First-principles data

[GGA-PBEsol] cubic perovskite lead metastannate in Pm-3m, cubic: mean atomic volume = 13.5 Å³/atom; vs experiment: PbSnO3 (Fd-3m): volume 15.39 Å³/atom (diffraction)
[PET-OMat-S (machine-learned potential)] MnRb2Se2 in Ibam, orthorhombic: mean atomic volume = 34.3 Å³/atom; vs experiment: volume 33.13 Å³/atom (diffraction)
[PET-OMat-S (machine-learned potential)] AgAu2N in P4/mmm, -0.5% biaxial strain in the (001) plane: mean atomic volume = 20.2 Å³/atom
[GGA-PBEsol] TiGe3O8 in C2/m, monoclinic, +2% (010) biaxial strain: mean atomic volume = 9.9 Å³/atom